In experiments on InP (F-43m), the bulk modulus is 72.47 GPa.
Task: estimate the PET-MAD, Reuss's bound at 300 K, on a structure that the potential relaxed and DFT didn't result for zinc-blende indium phosphide in F-43m.
Answer: incompressibility 64 GPa

Experiment gives RbF (Fm-3m) a = 5.59 Å (fcc, 0 K, extrapolated from room temperature to static limit, zero-point motion removed).
Task: estimate the r2SCAN+D3 result for rock-salt RbF in Fm-3m.
Answer: length of lattice vector a 5.603 Å

In experiments on MgB2 (P6/mmm), the bulk modulus is 155 GPa (hexagonal MgB2 (AlB2 type), powder, 300 K, synchrotron x-ray diffraction in diamond anvil cell).
Q: What does BLYP give for hexagonal magnesium diboride?
A: The incompressibility is 142 GPa.

Task: estimate the LDA result for chrome carbide in Pnma.
Answer: single-crystal elastic constant C33 571 GPa, single-crystal elastic constant C44 263 GPa and single-crystal elastic constant C66 275 GPa

Measurements on BiOCl (P4/nmm) find a band gap of 3.2 eV (tetragonal).
Q: What does HSE06 give for tetragonal BiOCl in P4/nmm (on the r2SCAN+rVV10 structure)?
A: The theoretical electronic band gap is 3.59 eV.

Q: What does revPBE+D3, Reuss's bound, as under hydrostatic pressure give for paraelectric cesium dihydrogen phosphate?
A: The incompressibility is 20 GPa.

Task: estimate the LAK result for delta′-LiAl3 in Pm-3m.
Answer: atomic volume 15.8 Å³/atom

Experimentally, PbTaSe2 (P-6m2) has a volume of 23.96 Å³/atom (diffraction).
Q: What does rVV10 give for PbTaSe2 in P-6m2?
A: The atomic volume is 25.5 Å³/atom.

Experiment gives SrO (Fm-3m) a bulk modulus of 91.2 GPa (adiabatic).
Task: estimate the PBEsol, Reuss's bound at 300 K, on the crystal relaxed again in that result for B1 strontium oxide.
Answer: incompressibility 89 GPa

Measurements on Ce3Al (P63/mmc) find a = 7.043, c = 5.451 Å (diffraction).
Task: estimate the revPBE+D3 result for hexagonal Ce3Al.
Answer: length of lattice vector a 6.572 Å and lattice constant c 5.019 Å

As measured, PbF2 (Fm-3m) has a C44 of 24.54 GPa (cubic, single crystal, 300 K).
Q: What does optB88-vdW give for lead fluoride in Fm-3m?
A: The single-crystal elastic constant C33 is 107 GPa, the single-crystal elastic constant C44 is 20.6 GPa and the single-crystal elastic constant C66 is 20.6 GPa.

In experiments on MnBr2 (P-3m1), a = 3.868 Å (CdI2 type).
Q: What does B3LYP give for MnBr2 in P-3m1 (remark: it relaxed far from the starting structure)?
A: The length of lattice vector a is 3.964 Å and the lattice constant c is 10.912 Å.

Measurements on Pt2Ge (P-62m) find a = 6.68, c = 3.53 Å (Fe2P type).
Task: estimate the OFR2 result for Fe2P-type Pt2Ge in P-62m.
Answer: length of lattice vector a 6.731 Å and lattice constant c 3.510 Å

In experiments on HgGa2S4 (I-4), the volume is 22.21 Å³/atom (diffraction).
Q: What does r2SCAN+D4 give for defect chalcopyrite mercury thiogallate?
A: The atomic volume is 22.5 Å³/atom.

In the lab, CrAs (Pnma) shows an ordered moment of 1.7 μB (orthorhombic MnP-type, powder, for Cr, neutron diffraction).
Q: What does vdW-DF-cx give for chromium arsenide in Pnma?
A: The Cr spin moment is 1.94 μ_B and the As spin moment is 0.01 μ_B.

As measured, Tm2CdS4 (Fd-3m) has a band gap of 2.4 eV (spinel).
Q: What does HSE06 give for Tm2CdS4 thiospinel (r2SCAN-optimized structure) (remark: 4f levels left out)?
A: The theoretical electronic band gap is 2.14 eV.

In experiments on PdSe (P42/mbc), the volume is 19.50 Å³/atom (153 K, diffraction).
Q: What does optB88-vdW give for palladium(II) selenide in P4_2/mbc?
A: The atomic volume is 20.6 Å³/atom.

In experiments on SrSe (Fm-3m), the zone-centre LO phonon is 201 cm⁻¹.
Q: What does r2SCAN0 give for rock-salt strontium selenide?
A: The top Γ-point phonon frequency ν_max with the long-range dipole-dipole (LO-TO) correction is 207 1/cm and the Γ-point LO phonon wavenumber is 207 1/cm.

Experimentally, SrF2 (Fm-3m) has a static permittivity of 6.6.
Q: What does r2SCAN0 give for cubic strontium fluoride?
A: The static k value is 6.3.

In the lab, MgAg (Pm-3m) shows a C44 of 47.5 GPa (at 300 K, by ultrasonic pulse-echo, on a single crystal).
Task: estimate the rVV10 result for B2 MgAg in Pm-3m.
Answer: single-crystal elastic constant C33 83.0 GPa, single-crystal elastic constant C44 45.7 GPa and single-crystal elastic constant C66 45.7 GPa

Measurements on TlI (Cmcm) find a band gap of 2.79 eV.
Q: What does HSE06, corrected for spin-orbit coupling give for CsCl-type thallium iodide?
A: The theoretical electronic band gap is 1.51 eV.

In the lab, WO3 (P21/c) shows a = 7.297, b = 7.528, c = 7.68 Å (monoclinic, powder, P21/n setting, XRD Rietveld refinement, on the paper's own axes).
Task: estimate the r2SCAN+rVV10 result for monoclinic WO3 in P21/c.
Answer: length of lattice vector a 7.382 Å, b lattice parameter 7.351 Å, lattice constant c 10.428 Å and lattice angle β 133.49 degrees

Experimentally, TiN (Fm-3m) has a formation enthalpy of -336 kJ/mol (NaCl type, 298 K).
Q: What does r2SCAN+D3 give for rock-salt titanium nitride in Fm-3m?
A: The formation enthalpy is -2.02 eV atom⁻¹.

Experiment gives EuS (Fm-3m) a C44 of 27.3 GPa (NaCl type, single crystal).
Q: What does r2SCAN give for rock-salt europium sulfide?
A: The single-crystal elastic constant C33 is 141 GPa, the single-crystal elastic constant C44 is 29.9 GPa and the single-crystal elastic constant C66 is 29.9 GPa.

Q: What does r2SCANh give for lithium metagermanate in Cmc2_1?
A: The incompressibility is 77 GPa.

Task: estimate the BLYP result for EuZnGeS4 in Fddd (remark: in its own antiferromagnetic order).
Answer: net magnetic moment μ 0.00 Bohr magnetons per atom

Q: What does vdW-DF2 give for YSi2 in P6/mmm?
A: The formation enthalpy is -0.25 eV atom⁻¹.

In experiments on CaZrO3 (Pm-3m), a = 4.02 Å (diffraction).
Task: estimate the B3LYP result for cubic calcium zirconate in Pm-3m.
Answer: length of lattice vector a 4.132 Å

When CdCr2Se4 (Fd-3m) is measured, the saturation moment per atom is 0.86 μB (spinel, 4.2 K).
Q: What does revPBE give for spinel cadmium chromium selenide in Fd-3m?
A: The net magnetic moment μ is 0.86 Bohr magnetons per atom.

Experimentally, AgInS2 (I-42d) has a band gap of 1.87 eV (tetragonal chalcopyrite).
Q: What does HSE06 give for chalcopyrite silver indium sulfide (r2SCAN-optimized structure)?
A: The theoretical electronic band gap is 1.47 eV.

Task: estimate the r2SCANh result for GdRu2 in P63/mmc.
Answer: atomic volume 17.9 Å³/atom

Q: What does MS2 give for rock-salt strontium telluride in Fm-3m?
A: The isotropic modulus of rigidity is 22.4 GPa, the effective isotropic Young modulus Y is 55.4 GPa, the isotropic Poisson's ratio is 0.239, the single-crystal elastic constant C11 is 85.1 GPa, the single-crystal elastic constant C12 is 10.6 GPa and the single-crystal elastic constant C13 is 10.6 GPa.